Computed values

When Cd2BiCl (space group No. 160) is calculated with MACE-MPA-0 (machine-learned potential) (remark: doubtful: it relaxed to a cell whose proportions differ from the given one's by over 8%; without LO-TO splitting), the highest phonon wavenumber at q = 0 (without LO–TO splitting) is 144 cm-1. When Ge (space group Ia-3) (at 1 GPa) is calculated with GFN1-xTB (tight binding) (remark: without LO-TO splitting), the highest phonon wavenumber at q = 0 (without LO–TO splitting) is 229 cm-1. Experiment gives Ge (diamond, Fd-3m) at ambient pressure a highest zone-centre phonon of 300.7 cm⁻¹ (single crystal, 298 K, Raman scattering). We ran PET-OMat-S (machine-learned potential) on VPt2Si3 (space group Pmc21) (remark: without LO-TO splitting) and found that its highest phonon wavenumber at q = 0 (without LO–TO splitting) is 401 cm-1. When SnSiO4 (space group Cmmm) (+1.6% biaxial strain in the (100) plane, other dimensions held) is calculated with DFT (LDA) (remark: without LO-TO splitting), the highest phonon wavenumber at q = 0 (without LO–TO splitting) is 809 cm-1. When In2GaP3 (space group No. 119) is calculated with DFT (PBEsol) (remark: without LO-TO splitting), the highest phonon wavenumber at q = 0 (without LO–TO splitting) is 342 cm-1. We ran DFT (LDA) on Sr2ZrSnO6 (space group No. 87) (remark: without LO-TO splitting) and found that its highest phonon wavenumber at q = 0 (without LO–TO splitting) is 803 cm-1. We ran r²SCAN+D3(BJ)-ATM on TaNbN2 (space group No. 187) (+3% biaxial strain parallel to (11-20)) (remark: without LO-TO splitting) and found that its highest phonon wavenumber at q = 0 (without LO–TO splitting) is 621 cm-1. We ran DFT (PBEsol) on BaZrO3 (space group I4/mcm) (-1% uniaxial strain along [001]) (remark: without LO-TO splitting) and found that its highest phonon wavenumber at q = 0 (without LO–TO splitting) is 801 cm-1. Measurements on unstrained BaZrO3 (cubic perovskite, Pm-3m) find a highest zone-centre phonon of 520 cm⁻¹ (ceramic, IR spectroscopy). We ran PET-MAD-S 1.6 (machine-learned potential) on W2MoN3 (space group No. 146) (remark: without LO-TO splitting) and found that its highest phonon wavenumber at q = 0 (without LO–TO splitting) is 720 cm-1. When WSnTe4 (space group No. 187) is calculated with rev-vdW-DF2 (remark: without LO-TO splitting), the highest phonon wavenumber at q = 0 (without LO–TO splitting) is 229 cm-1. We ran DFT (PBEsol) on an isolated sheet of Ga2SeS (remark: without LO-TO splitting) and found that its highest phonon wavenumber at q = 0 (without LO–TO splitting) is 346 cm-1. When HInO2 (space group No. 31) is calculated with DFT (PBE) (remark: without LO-TO splitting), the highest phonon wavenumber at q = 0 (without LO–TO splitting) is 2416 cm-1. When Ba3ZnP2S (space group No. 123) is calculated with PBE+D3(BJ) (remark: without LO-TO splitting), the highest phonon wavenumber at q = 0 (without LO–TO splitting) is 406 cm-1. When Ni4MnCu3 (space group No. 139) is calculated with MACE-MPA-0 (machine-learned potential) (remark: without LO-TO splitting), the highest phonon wavenumber at q = 0 (without LO–TO splitting) is 268 cm-1. When Si2GeSn (space group No. 115) (-3% uniaxial deformation along [001], cell otherwise fixed) is calculated with DFT (LDA) (remark: without LO-TO splitting), the highest phonon wavenumber at q = 0 (without LO–TO splitting) is 381 cm-1. When TlF (space group Fm-3m) is calculated with PET-OMAD-S (machine-learned potential) (remark: without LO-TO splitting), the highest phonon wavenumber at q = 0 (without LO–TO splitting) is 61 cm-1. We ran SevenNet-0 (machine-learned potential) on cuprous oxide (space group No. 224) (remark: without LO-TO splitting) and found that its highest phonon wavenumber at q = 0 (without LO–TO splitting) is 570 cm-1. In experiments on it, the highest zone-centre phonon is 605 cm⁻¹ (cuprite, single crystal, infrared reflectance with Kramers-Kronig transformation). When Al4PAs3 (space group No. 25) is calculated with SevenNet-l3i5 (machine-learned potential) (remark: without LO-TO splitting), the highest phonon wavenumber at q = 0 (without LO–TO splitting) is 407 cm-1. When CsBa2AsCl2 (space group No. 187) (+2.25% uniaxial deformation along [11-20], cell otherwise fixed) is calculated with MACE-MPA-0 (machine-learned potential) (remark: without LO-TO splitting), the highest phonon wavenumber at q = 0 (without LO–TO splitting) is 150 cm-1. We ran vdW-DF2 on cubic BaSnO3 (space group Pm-3m) (-1% uniaxial strain along [111]) (remark: without LO-TO splitting) and found that its highest phonon wavenumber at q = 0 (without LO–TO splitting) is 534 cm-1. Experimentally, BaSnO3 (cubic perovskite, Pm-3m) has a highest zone-centre phonon of 723 cm⁻¹ (single crystal, LO3 mode, flux-grown, far-IR spectroscopy). We ran DFT (LDA) on AlGaO3 (space group No. 161) (remark: without LO-TO splitting) and found that its highest phonon wavenumber at q = 0 (without LO–TO splitting) is 722 cm-1. When h-magnesium oxide (at 16 GPa) is calculated with rigid-ion Morse (force field) (remark: without LO-TO splitting), the highest phonon wavenumber at q = 0 (without LO–TO splitting) is 699 cm-1. In the lab, MgO (rocksalt, Fm-3m) at ambient pressure shows a highest zone-centre phonon of 396.5 cm⁻¹ (single crystal, 295 K, infrared reflectance). When SrLaAlO4 (space group I4mm) is calculated with DFT (PBEsol) (remark: without LO-TO splitting), the highest phonon wavenumber at q = 0 (without LO–TO splitting) is 672 cm-1. When orthorhombic tridymite (silica) (space group No. 20) (uniaxial strain ∥ [100]: +0.8%) is calculated with DFT (r2SCAN) (remark: without LO-TO splitting), the highest phonon wavenumber at q = 0 (without LO–TO splitting) is 1260 cm-1. As measured, unstrained SiO2 (rutile (stishovite), P42/mnm) has a highest zone-centre phonon of 967 cm⁻¹ (Raman scattering).